DFT results

| Formula | Symmetry | System | Functional | Remark | Result | experiment |
|---|---|---|---|---|---|---|
| ordered Sn0.5Si0.5S0.5Se1.5 | - | sheet | PBEsol | doubtful | work function Φ 5.50 eV | - |
| cubic aluminum nitride | F-43m | - | PBE+D3 | without LO-TO splitting | highest Γ-point phonon frequency 650 cm^-1 | AlN (F-43m): highest zone-centre phonon 646 cm⁻¹ (film, infrared spectroscopic ellipsometry) |
| hexagonal dinickel germanide | P63/mmc | at 9 GPa | PBEsol | - | atomic volume 11.0 Å³ per atom | - |
| monoclinic LiGaSiO4 | C2/m | - | MACE-MPA-0 (machine-learned potential) | - | atomic volume 9.8 Å³ per atom | LiGaSiO4 (R3): volume 11.64 Å³/atom (diffraction) |
| tetragonal Cs2CuInBr6 | I4/mmm | - | MACE-MPA-0 (machine-learned potential) | without LO-TO splitting | highest Γ-point phonon frequency 255 cm^-1 | - |
| monoclinic RuIr2Co | C2/m | +0.8% biaxial strain in the (001) plane | WC | - | N(E) within ~0.2 eV of E_F 1.174 states/eV per atom; mean Fermi velocity ⟨v_F⟩ 4.138 10⁵ m/s; electron spin polarization in an energy window around E_F -8.36 %; highest spin magnetic moment among all atomic sites 1.219 μB | - |
| tetragonal NiBi2O4 | P42/mbc | - | PBE+U | - | magnetization M 0.00 μ_B/atom | - |
| rhombohedral ordered Na0.5Li0.5NbO3 | R3 | +1% biaxial strain in the (0001) plane | PBE | - | strain energy E_s 1.086 meV atom⁻¹; avg. in-plane stress (+ = tension) 1.779 GPa | - |